Simulation summary

We ran LDA on CsNaK2Cl4 (No. 38) (remark: doubtful: it includes the strain energy of another functional's geometry) and found that its formation energy is -1.98 eV/atom. We ran PBE on Be2AlNi3 (No. 164) and found that its volume is 10.1 Å³/atom. When the (100) surface of ZrSiSe (P4/nmm) (9.0 Å film) is calculated with PBE (remark: doubtful: it includes the strain energy of another functional's geometry), the surface energy is 1.56 J/m2. When the (0001) surface of ilmenite-type lithium metaniobate (film thickness 18.9 Å) is calculated with PW91, the ionization energy is 6.86 eV. When the (110) surface of Pb2SSe (No. 123) (film thickness 6.0 Å) is calculated with TPSS, the ionization energy is 4.32 eV. When a Fe substitutional on Mo (Fe_{Mo}) in W3MoS8 (No. 44) (1-in-4 replacement) is calculated with PBE+D3(BJ), the substitution energy is 3.02 eV. When the (10-10) surface of Cd5MgS5Se (P31m) (18.6 Å film) is calculated with PBEsol, the surface energy is 0.40 J/m2. When neutral As on the P site (As_{P}) in In2PAs (No. 115) (supercell of 32 atoms) is calculated with HSE06, the theoretical widest gap near the Fermi level is 1.012 eV and the theoretical gap between filled and empty levels is 1.012 eV. When the (100) surface of Ge2SiC (Pmn21) (9.3 Å film) is calculated with r2SCAN+SOC (remark: doubtful: it includes the strain energy of another functional's geometry), the surface energy is 1.38 J/m2. We ran r2SCAN on a Bi substitutional on Te (Bi_{Te}) in Ge4SSe2Te (No. 6) (1-in-4 replacement) and found that its theoretical widest gap near the Fermi level is 0.342 eV and its theoretical gap between filled and empty levels is 0.000 eV. When the (010) surface of CoAuSe4 (P21/c) (9.0 Å film) is calculated with RPBE, the density of states within about 0.2 eV of the Fermi level is 0.648 states/eV per atom. We ran r2SCAN on the (110) surface of niobium(II) oxide (NbO) (No. 221) (film thickness 13.8 Å) and found that its density of states within about 0.2 eV of the Fermi level is 0.499 states/eV per atom. When a two-dimensional (2D) nanosheet of 2H ε-gallium monoselenide (4-layer) is calculated with PBE+D3(BJ), the ionization energy is 5.17 eV. As measured, GaSe (P-6m2) has an ionisation energy of 5.4 eV (ultraviolet photoemission in ultrahigh vacuum). When Li4SeS (P4/mmm) is calculated with PBEsol, the highest zone-centre vibration of the computed cell is 494.3 cm⁻¹ and the energy of mixing from Li2Se and Li2S in the Fm-3m structure is 6.413 meV/atom. When the (101) surface of Na2Zn (No. 140) (film thickness 9.0 Å) is calculated with r2SCAN, the work function is 2.72 eV. We ran r2SCAN on the (11-20) surface of InGa3P4 (No. 156) (film thickness 9.9 Å) (remark: doubtful: it includes the strain energy of another functional's geometry) and found that its surface energy is 0.69 J/m2. When the neutral W vacancy (V_{W}) in δ-tungsten mononitride (No. 187) (supercell of 36 atoms) is calculated with PBE, the density of states within about 0.4 eV of the Fermi level is 0.439 states/eV per atom. When a two-dimensional (2D) nanosheet of PbSnO2 (No. 99) (thickness 1 layer) is calculated with LDA, the theoretical smallest direct gap is 2.711 eV. We ran PBEsol on Be2Al3GaO8 (No. 6) (remark: doubtful: it includes the strain energy of another functional's geometry) and found that its energy of mixing from BeGa2O4 and BeAl2O4 in the P21/m structure is 5.398 meV/atom. When a two-dimensional (2D) nanosheet of W2MoS4Se2 (No. 8) (2-layer) is calculated with PET-OMat-S+D3(BJ) (machine-learned potential), the cleavage energy is 0.55 J/m2. When a neutral S self-interstitial (S_{i}) in 2H-tungsten(IV) sulfide (No. 194) (supercell of 24 atoms) is calculated with HSE06, the theoretical widest gap near the Fermi level is 1.389 eV and the theoretical gap between filled and empty levels is 1.389 eV. In experiments on undoped WS2 (P63/mmc), the band gap is 1.38 eV. When HfTiGeSi3 (No. 5) is calculated with r2SCAN+D3(BJ)-ATM, the theoretical band gap is 0.00 eV. When the neutral F vacancy (V_{F}) (site 2 of 4) in Mg3ZnF8 (No. 47) (relative to the pure elements, supercell of 36 atoms) is calculated with PBE, the formation energy is 5.54 eV. We ran revPBE on the (010) surface of MnP-type PdGe (Pnma) (3.6 Å film) and found that its theoretical band gap is 0.00 eV. When VW2NbS8 (No. 25) is calculated with LDA, the density of states within about 0.4 eV of the Fermi level is 0.387 states/eV per atom and the largest spin moment on one atom is 0.001 μB. When the (010) surface of Sc5InN6 (No. 12) (film thickness 14.5 Å) is calculated with PBE, the electron affinity is 3.07 eV. We ran PBE on the (10-10) surface of HfMoP (No. 189) (film thickness 6.0 Å) and found that its work function is 4.00 eV. We ran PBE on vanadium(IV) sulfide (VS2) (No. 164) and found that its density of states within about 0.4 eV of the Fermi level is 0.601 states/eV per atom. When a Ni substitutional on Li (Ni_{Li}) (next to 1 Co, 3 Cu and 4 Li) in Li4CoCuIn2 (No. 160) (1-in-16 replacement) is calculated with PBEsol (remark: doubtful), the net spin moment of the cell is 0.364 μB and the largest spin moment on one atom is 0.932 μB. We ran r2SCAN on a Ga substitutional on Al (Ga_{Al}) (next to 1 As and 3 Sb) in Al3BiAsSb (No. 156) (1-in-12 replacement) and found that its substitution energy is 0.13 eV. We ran revPBE on the (010) surface of CoAgCu3 (No. 44) (film thickness 7.2 Å) and found that its net magnetic moment is 0.33 μB/atom. When a two-dimensional (2D) nanosheet of alpha-platinic oxide (No. 164) (2-layer) is calculated with revTPSS, the ionization energy is 7.01 eV.